{"formula": "TaVO5", "sg": "Cmmm", "measured": "TaVO5 (Pnma): volume 16.19 Å³/atom (diffraction)", "xc": "PET-OMAD-S (machine-learned potential)", "volume [Å³/atom]": 17.1}
{"formula": "InN", "case": "(10-10) biaxial strain, ε = -0.75%", "xc": "PET-MAD-S 1.6+D3(BJ) (machine-learned potential)", "lowest Γ-point phonon frequency excluding acoustic modes (imaginary reported as negative) [cm-1]": 87.14}
{"formula": "trigonal GaAlNAs", "sg": "P3m1, trigonal", "xc": "PET-OMAD-S (machine-learned potential)", "lowest Γ-point phonon frequency excluding acoustic modes (imaginary reported as negative) [cm-1]": 79.26}
{"formula": "orthorhombic ordered W0.25Mo0.75Te2", "sg": "Imm2, orthorhombic", "case": "-2.25% uniaxial deformation along [100]", "xc": "rev-vdW-DF2", "longest Mo–X distance (X = first-shell neighbor) [Å]": 2.739, "mean lateral strain ε_lat [%]": 0.431}
{"formula": "monoclinic CdZn3STe3", "sg": "Pm, monoclinic", "case": "(001) biaxial strain, ε = +1%", "xc": "PET-OMat-S (machine-learned potential)", "strain-induced change in total energy [meV per atom]": 1.331, "mean biaxial stress (tension positive) [GPa]": 0.726}
{"formula": "tetragonal BaSrTi2O6", "sg": "P4/mmm, tetragonal", "case": "(100) biaxial strain, ε = -2.4%", "xc": "CHGNet 0.3.0 (machine-learned potential)", "volume [Å³/atom]": 12.4}
{"formula": "SbS2", "sg": "C2/c", "xc": "PBE+D3(BJ)", "computed lowest direct band-gap energy E_dir [eV]": 0.625}
{"formula": "BiSbTe3", "case": "two-dimensional structure", "xc": "PBE0@PBE", "EA [eV]": 4.02}
{"formula": "Hg2SeTe", "sg": "P3m1", "xc": "LDA", "volume [Å³/atom]": 30.6}
{"formula": "orthorhombic La2Co3", "sg": "Cmce, orthorhombic", "measured": "ordered moment 0.35 μB (powder, for Co, neutron diffraction)", "xc": "PBEsol", "density of states within about 0.2 eV of the Fermi energy [states/eV per atom]": 1.029, "spin polarisation of the electronic states near the Fermi level [%]": -31.36, "maximum spin magnetic moment on a single atom [μ_B]": 1.015}
{"formula": "EuGe2-type CaSi2", "case": "(11-20) biaxial strain, ε = -2.25%", "xc": "LDA", "density of states within about 0.2 eV of the Fermi energy [states/eV per atom]": 0.222, "⟨vF⟩ [10⁵ m/s]": 6.384, "mean biaxial stress (tension positive) [GPa]": -2.615}
{"formula": "tetragonal HfZrNb2O8", "sg": "P-4m2, tetragonal", "case": "(001) biaxial strain, ε = +1%", "xc": "PBE", "strain-induced change in total energy [meV per atom]": 3.574, "mean biaxial stress (tension positive) [GPa]": 5.473}
{"formula": "Fe3SbO7", "sg": "R3m", "xc": "PBEsol", "net magnetic moment μ [Bohr magnetons per atom]": 1.34}
{"formula": "rhombohedral ordered ZnSe0.5Te0.5", "sg": "R3m, rhombohedral", "xc": "PBE", "volume [Å³/atom]": 26.8}
{"formula": "In5N2Sb2As", "sg": "C2", "xc": "PET-MAD-S 1.6 (machine-learned potential)", "remark": "without LO-TO splitting", "top zone-centre optical mode [cm-1]": 482}
{"formula": "tetragonal Fe6PtNi", "sg": "P4/mmm, tetragonal", "xc": "LDA", "net magnetic moment μ [Bohr magnetons per atom]": 2.11}